CuBS2 (space group I-42d) by HSE06 with spin-orbit coupling where it matters, at 300 K → HSE06 density-of-states hole mass m_dh 0.78 mₑ
CBTSe(100) surface (space group Ama2, No. 40) by DFT (r2SCAN) → VBM depth below vacuum 3.76 eV
Sc2MgO (space group P63/mmc), (0001) surface by r2SCAN+rVV10 → surface formation energy 1.30 J/m2
Ge2SeS (space group P21/m) by r2SCAN+D4 → ΔH_f -0.25 eV atom⁻¹
sodium zirconate (space group C2/m, No. 12), spin polarisation off by DFT (r2SCAN) → cell volume per atom 12.4 Å^3/atom
InSc7La8O24 (space group P-1, No. 2) by hybrid DFT (HSE06) → net magnetization 0.00 μB per atom
La3As4(100) surface (space group I-43d, No. 220) by DFT (r2SCAN) (remark: perhaps lowered by a distortion) → surface formation energy 0.46 J/m2
GaCu2Sr(10-17) surface (space group R-3m, No. 166) by DFT (PBEsol) → surface formation energy 0.98 J/m2
TaZrC2(10-14) surface (space group R-3m, No. 166) by DFT (r2SCAN) (remark: on (10−14), O next to Zr, H to C) → dissociative chemisorption energy of H2O with fragments on neighbouring sites at the r²SCAN level -1.00 eV
monoclinic AlNbO4 (space group C2/m) by hybrid DFT (HSE06) → N_v*K* (electrons, HSE06) 3.5, HSE06 electron effective mass along the lightest direction 0.65 mₑ, minimum vertical separation between the two lowest conduction bands near the CBM (HSE06) 0.38 eV, assured electron complexity factor (HSE06) 2.6, assured m*_DOS,e (HSE06) 2.39 mₑ, HSE06 minimum same-k energy spacing from the lowest conduction band to the next near the conduction band minimum (up to 5 eV) 0.38 eV
KI (space group Fm-3m) by DFT (r2SCAN) → K_0 12 GPa [expt.: bulk modulus = 11.7 GPa]
MoBi6O12 (space group R-3, No. 148) by DFT (r2SCAN) → G 28 GPa, modulus of elasticity 73 GPa
InSiS3 (space group P-31m, No. 162) by the study of doping limits (r2SCAN+rVV10, against HSE06's band edges) → n-type dopability limit below the conduction-band minimum (CBM) -0.51 eV, p-type Fermi-level pinning energy above the valence-band maximum 1.06 eV
γ-indium(III) selenide (space group P61, No. 169) by G₀W₀@r2SCAN (with r2SCAN's spin-orbit coupling added) → calculated lowest direct energy gap at the G0W0 level including spin–orbit interaction 2.17 eV, calculated difference between the direct and fundamental band gaps (G0W0+SOC) 0.00 eV
tantalum monoboride(010) surface (space group Cmcm, No. 63) by DFT (r2SCAN) → surface formation energy 3.39 J/m2
PbTiO4 (space group P2/c), (11-1) surface by DFT (r2SCAN) → E_ad (intact H2, r2SCAN) -0.11 eV
FeNbTe3 (space group P21/m) by r2SCAN+rVV10 → K_0 28 GPa
DySeF (space group P4/nmm) by HSE06+D3 (remark: 4f levels left out) → calculated min. direct gap 1.59 eV, calculated E_gap with SO coupling 1.39 eV
Ag8Cd15Al8WO32 (space group I-4) by DFT (r2SCAN) → ΔH_f -1.62 eV atom⁻¹
HgAl2Se4 (space group Fd-3m) by DFT (r2SCAN) → crystallographic density D_x 5.87 g/cc, formation energy ΔE_cp relative to the most competing phases 55 meV atom⁻¹, E_coh 3.31 eV atom⁻¹ [expt.: density = 6.06 g/cm³ (spinel, metastable high-pressure phase, X-ray density)]
CdZnSe2 (space group P-4m2) by QSGW with the vertex → fundamental gap from vertex-corrected quasiparticle self-consistent GW 2.33 eV, lowest direct QP bandgap (QSGW incl. vertex correction) 2.33 eV [expt.: CdZnSe2 (alloy, F-43m): band gap = 2.1 eV (experimental value quoted from Adachi's 2009 compilation)]
Ga3PdCa2(20-1) surface (space group Cm, No. 8) by DFT (r2SCAN) (remark: on the first side of (20−1), next to Ca, Ga and Pd) → energy barrier for N2 dissociation from the molecularly adsorbed state (r²SCAN) 1.73 eV, E_a(N2(g) dissociative adsorption, r2SCAN) 1.46 eV, dissociative chemisorption energy of N2 with fragments on neighbouring sites at the r²SCAN level 0.50 eV, E_TS(N2 dissociation, r²SCAN) 1.461 eV
PtTiSi (space group Pnma, No. 62), interstitial Se atom by DFT (r2SCAN) (remark: with the framework broken) → E_bind (single Se interstitial) -4.95 eV
Cu2CaSi (space group P21/c, No. 14) by DFT (r2SCAN) → cell volume per atom 16.6 Å^3/atom
InPt2Dy(11-20) surface (space group P63/mmc, No. 194) by DFT (PBEsol) → surface formation energy 1.38 J/m2
CaZn2Si2 (space group I4/mmm), (101) surface by r2SCAN+rVV10 → surface formation energy 1.07 J/m2
sodium cyanate (space group R3m, No. 160) by hybrid DFT (HSE06) → calculated min. direct gap 6.19 eV
GaMg2BaSi (space group I4mm, No. 107) by DFT (r2SCAN) → net magnetization 0.00 μB per atom
Cs2SnAs2 (space group Ibam) by r2SCAN+rVV10 → cell volume per atom 39.3 Å^3/atom [expt.: volume = 39.40 Å³/atom (diffraction)]
Fe3Pt2 (space group I4/mmm) by DFT (r2SCAN) → cell volume per atom 13.6 Å^3/atom
In3Ag3Mg (space group R-3, No. 148) by DFT (r2SCAN) → cell volume per atom 22.2 Å^3/atom
OsSrRa2O6 (space group Fm-3m, No. 225) by DFT (r2SCAN) → crystallographic density D_x 8.48 g/cc, formation energy ΔE_cp relative to the most competing phases -68 meV atom⁻¹, E_coh 5.39 eV atom⁻¹, DOS at the Fermi level 0.55 per eV per atom